Calculations on the (001) surface of rock-salt YBi (space group Fm-3m) (12.7 Å film) with r2SCAN+rVV10 yield a density of states within about 0.2 eV of the Fermi level of 0.087 states/eV per atom.

Calculations on a 2D slab of InGaSeTe (space group R3m, No. 160) (layer number N = 1) with DFT (LDA) yield a cleavage energy of 0.2 J/m².

Calculations on neutral hydrogen at an interstitial site (H_i) in titanium diantimonide (space group I4/mcm, No. 140) (24-atom supercell, Sb-rich conditions) with DFT-PBEsol yield a defect formation energy of 0.9 eV.

Calculations on a 2D slab of Sn3S2Te4 with WC yield a density of states within about 0.4 eV of the Fermi level of 0.403 states/eV per atom.

With PBE+D3(BJ), we obtain for a 2D slab of NaTiWO4 (space group P3m1, No. 156) (layer number N = 1) an energy of formation of -2.1 eV per atom.

Calculations on Sc2Ge2Se5 (space group P-3m1) with DFT-HSE06 yield a theoretical band gap of 1.3 eV.

With DFT (LDA), we obtain for the (100) surface plane of orthorhombic perovskite calcium manganese oxide (film thickness 10.6 Å) (remark: not the ground state) an ionization potential of 5.4 eV.

Calculations on silver(I) phosphate (space group P-43n, No. 218) with DFT-PBE yield a volume of 14 Å³ per atom. When it is measured, the volume is 13.68 Å³/atom (diffraction).

Calculations on a substitutional lead impurity at the indium site (PbIn) (4-fold site) in tetragonal indium(II) telluride (space group I4/mcm, No. 140) (on 1 of 16 sublattice sites) with DFT-PBE (remark: doubtful: the moment doesn't fit the electron count, so bands are partly filled on this k-mesh) yield a net spin moment of the cell of 0.749 μB and a largest spin moment on one atom of 0.070 μB.

With PET-MAD-S 1.6 (machine-learned potential), we obtain for the (111) surface plane of cubic barium dichloride (space group Fm-3m, No. 225) (film thickness 8.5 Å) a surface energy of 0.2 J/m².

Calculations on the (100) surface plane of Zn5SeTe4 (space group I-4, No. 82) (film thickness 18.9 Å) with DFT-PBEsol yield an electron affinity of 4.1 eV.

With rSCAN, we obtain for WMoAl10 (space group P312, No. 149) a density of states within about 0.4 eV of the Fermi level of 0.183 states/eV per atom.

With DFT-PBE, we obtain for Lu2Si2O7 (space group C2/m) a volume of 13 Å³ per atom. Experiment gives Lu2Si2O7 (C2/m) a volume of 12.51 Å³/atom (293 K, diffraction).

With RPBE, we obtain for the (10-10) surface plane of CoCu (space group P-3m1, No. 164) (film thickness 6.5 Å) a density of states within about 0.2 eV of the Fermi level of 0.792 states/eV per atom, a spin polarisation near the Fermi level of -60.28 % and a largest spin moment on one atom of 1.814 μB.

Calculations on the (001) surface plane of delta-hafnium(III) nitride (film thickness 15.9 Å) with DFT-r2SCAN yield a work function of 2.2 eV. When HfN (Fm-3m) is measured, the work function is 3.7 eV.

With TPSS, we obtain for the (010) surface plane of Al3P2As (space group Imm2, No. 44) (film thickness 11.7 Å) an ionization potential of 5.6 eV.

With DFT-PBE, we obtain for a substitutional zinc impurity at the indium site (ZnIn) (next to 2 As and 2 P) in In3Ga3P5As (space group Cm, No. 8) (11.1% Zn doping) a lattice constant a of 13.48 Å, a lattice constant b of 4.013 Å, a lattice constant c of 11.60 Å, a mean distance from the doped site to its 4 nearest neighbours of 2.436 Å and a change in volume per atom of -1.596 %.

Calculations on the (10-10) surface plane of dicalcium nitride hydride (space group P-3m1, No. 164) (film thickness 9.0 Å) with DFT-PBEsol yield an electron affinity of 1.2 eV.

Calculations on the (10-11) surface plane of AlB2-type scandium diboride (film thickness 10.7 Å) with BLYP yield a work function of 3.2 eV. In experiments on ScB2 (P6/mmm), the work function is 2.9 eV (298 K).

Calculations on the (11-20) surface plane of SnGe (space group R-3m, No. 166) (4.4 Å slab, dangling bonds saturated with H) with DFT-PBEsol yield an ionization potential of 4.9 eV.

Calculations on the (001) surface plane of MgHf2O5 (space group Cmcm, No. 63) (film thickness 5.2 Å) with DFT (LDA) yield an ionization potential of 5.6 eV.

Calculations on a substitutional thallium impurity at the mercury site (TlHg) in Cd2HgTe3 (space group P3m1, No. 156) (on 1 of 4 sublattice sites) with MS2 (remark: doubtful: the moment doesn't fit the electron count, so bands are partly filled on this k-mesh) yield a theoretical gap between filled and empty levels of 0.000 eV.

With DFT-PBEsol, we obtain for NbWTi2O8 (space group Immm, No. 71) a density of 6.359 g/cm³, a mean distance to the nearest neighbour of 1.973 Å, a lattice constant a of 5.800 Å, a lattice constant b of 6.619 Å, a lattice constant c of 6.808 Å and a mean distance from W to its 6 nearest neighbours of 1.991 Å.

Calculations on V6CoNi (space group Pm-3, No. 200) with PET-OMat-S (machine-learned potential) yield a volume of 13 Å³ per atom.

With GFN1-xTB (tight binding), we obtain for CoIrNi2Si8 (space group R-3m, No. 166) a shear modulus (Hill average) of 16.20 GPa, a Young's modulus (Hill average) of 46.50 GPa, an elastic constant C11 of 156.2 GPa, an elastic constant C12 of 112.0 GPa, an elastic constant C13 of 97.56 GPa and an elastic constant C33 of 155.8 GPa.

Calculations on a neutral N interstitial in δ-MoN (space group P63mc) (32-atom cell, N-rich) with DFT-PBEsol yield a defect formation energy of 7.0 eV.

Calculations on the (100) surface plane of Pd2InAs (space group Pmn21, No. 31) (film thickness 5.3 Å) with DFT-r2SCAN (remark: doubtful: it includes the strain energy of another functional's geometry) yield a surface energy of 1.1 J/m².

With DFT-PBEsol, we obtain for the (100) surface plane of Si3CSn2 (space group Imm2, No. 44) (film thickness 11.2 Å) a surface energy of 0.6 J/m².

Calculations on the (100) surface plane of D023 zirconium trialuminide (film thickness 8.0 Å) with DFT-PBEsol yield a work function of 4.3 eV. As measured, ZrAl3 (phase not stated) has a work function of 3.31 eV (1400 K, approximate).

With DFT-r2SCAN, we obtain for Ta3Ge4Si2 (space group C2, No. 5) (remark: doubtful: it includes the strain energy of another functional's geometry) an energy of formation of -0.3 eV per atom.

With SCAN, we obtain for Si substituting for C (next to 3 Hf and 3 Ti) in Ti3Hf2C2N3 (space group Cm) (25% Si) a density of states within about 0.4 eV of the Fermi level of 0.321 states/eV per atom.

With DFT-PBEsol, we obtain for the (11-20) surface plane of In2GaAl2As5 (space group R3m, No. 160) (film thickness 6.2 Å) a theoretical band gap of 0.3 eV.